DFT results

With PBEsol+U, we obtain for vanadium-site Pt in kagome-staircase Ni3V2O8 (1-in-4 replacement) (remark: doubtful) a theoretical largest gap near EF of 0.829 eV. When undoped Ni3V2O8 (Kagome staircase, commensurate antiferromagnetic state, Cmce) is measured, the band gap is 2.35 eV (single crystal, 1.6 K, optical absorption). Calculations on Cu2InAlS3Se in P1, No. 1 with vdW-DF-cx yield a theoretical largest gap near EF of 0.666 eV and a theoretical E_LUMO − E_HOMO of 0.666 eV. With HSE06, we obtain for InAl6P7 in I-4m2, No. 119 a theoretical largest gap near EF of 2.190 eV and a theoretical E_LUMO − E_HOMO of 2.190 eV. With PBE0-1/3, we obtain for Se substituting for Te in CsAlTe2 in C2/c (1 in 24) a theoretical largest gap near EF of 4.079 eV and a theoretical E_LUMO − E_HOMO of 4.079 eV. With PBEsol, we obtain for Ge substituting for Bi (site 1 of 2) in Bi4V2O11 in P-1 (1 in 8) (remark: doubtful) a theoretical largest gap near EF of 2.104 eV. Calculations on a neutral La vacancy in LiLa2SbO6 in P21/c, No. 14 (supercell size: 40 atoms) with r2SCAN+rVV10 yield a theoretical largest gap near EF of 3.980 eV and a theoretical E_LUMO − E_HOMO of 0.448 eV. Calculations on Si-site vanadium (site 1 of 2) in B3Si in Imma, No. 74 (1-in-8 replacement) with N12 yield a theoretical largest gap near EF of 0.277 eV and a theoretical E_LUMO − E_HOMO of 0.277 eV. Measurements on undoped B3Si (Imma) find a band gap of 2.0 eV (diffuse reflectance). Calculations on Cd-site Al (next to 3 S and 1 Se) in Mg3Cd3S2Se4 in P3m1, No. 156 (1-in-12 replacement) with HSE06 yield a theoretical largest gap near EF of 1.485 eV and a theoretical E_LUMO − E_HOMO of 0.000 eV.